- Ga2PSb (space group P-4m2): PET-MAD-S 1.6 (machine-learned potential) lowest ω_opt(Γ) (< 0 if imaginary) 78.44 cm^-1
- MgO4Ti2 (space group Fd-3m), ε_biax = -2.4% in the (001) plane, all other strains zero: DFT-PBEsol near-Fermi-level density of states (DOS, window half-width ≈ 0.4 eV) 0.530 states/eV per atom, energy relative to the unstrained structure 16.76 meV per atom, direction-averaged in-plane stress σ_ip (positive for tension) -10.52 GPa
- NbTi3Si4 (space group Pmmm): SCAN (remark: doubtful: it includes the strain energy of another functional's geometry) formation energy from the elements -0.5 eV per atom
- Ag3O4V (space group P-1), ε_biax = +3% in the (001) plane, all other strains zero: DFT-r2SCAN average distance from each atom to its closest neighbor 1.910 Å, shortest Ag–neighbor distance in the first coordination shell 2.166 Å, longest center-to-vertex distance in the Ag coordination polyhedron 2.569 Å
- BaO6SrTi2 (space group Pm), -1.5% [100] uniaxial strain: revPBE calculated bandgap energy 1.9 eV [measured: Ba0.5Sr0.5TiO3 (alloy, Pm-3m): optical gap 3.96 eV (film)]
- BiSbTe3 (space group R3m), at 1.5 GPa: HSEsol calculated bandgap energy 0.2 eV
- Se3SiZn (space group Cm), P = 1.5 GPa: rVV10 calculated bandgap energy 0.3 eV
- tetragonal O3SrTi, -2.4% (001) biaxial strain: DFT-PBE energy relative to the unstrained structure 14.24 meV per atom, direction-averaged in-plane stress σ_ip (positive for tension) -7.717 GPa
- HfS4Zr, 2D sheet, uniaxial strain of +2.4% parallel to the shortest primitive vector: MACE-MPA-0 (machine-learned potential) energy relative to the unstrained structure 4.810 meV per atom, σ_2D (uniaxial, tensile positive) 1.602 N/m
- rock-salt BrCs (space group Fm-3m): DFT-PBEsol density 3.784 g/cm3, average distance from each atom to its closest neighbor 3.601 Å, lattice constant a 7.202 Å, mean Br-site bond distance (CN = 6) 3.601 Å [measured: a = 7.23 Å (β, rock-salt); BrCs (CsCl structure, Pm-3m): density 4.456 g/cm³]
- α-cristobalite O2Si (space group P41212), ε_biax = +2.4% in the (001) plane, all other strains zero: non-SCC DFTB (tight binding) energy relative to the unstrained structure 3.522 meV per atom, direction-averaged in-plane stress σ_ip (positive for tension) 1.692 GPa
- LaLuAl2O6 (space group R32): LAK average electron effective mass 1.45 m0
- K3NbO8 (space group I-42m): DFT-PBEsol lattice constant a 6.792 Å, lattice parameter c 7.768 Å, density 3.134 g/cm3, average distance from each atom to its closest neighbor 1.832 Å, shortest O–neighbor distance in the first coordination shell 1.488 Å, longest center-to-vertex distance in the O coordination polyhedron 1.488 Å [measured: a = 6.79, c = 7.88 Å (K3CrO8 type)]
- Ge3Si (space group P-6m2), +1% [0001] uniaxial strain: PET-OMAD-S (machine-learned potential) energy relative to the unstrained structure 0.990 meV per atom, stress along the uniaxial loading direction (positive for tension) 1.385 GPa
- wurtzite CSi, ε_biax = +1.5% in the (0001) plane, all other strains zero: DFT (LDA) (remark: without LO-TO splitting) highest optical phonon frequency at Γ 834 cm^-1 [measured: unstrained CSi (3-layer polytype, F-43m): highest zone-centre phonon 795 cm⁻¹ (Raman)]
- B1 ClLi: MACE-MPA-0 (machine-learned potential) formation energy from the elements -1.9 eV per atom [measured: formation enthalpy -408.4 kJ/mol, or -2.116 eV/atom (cubic, 298 K)]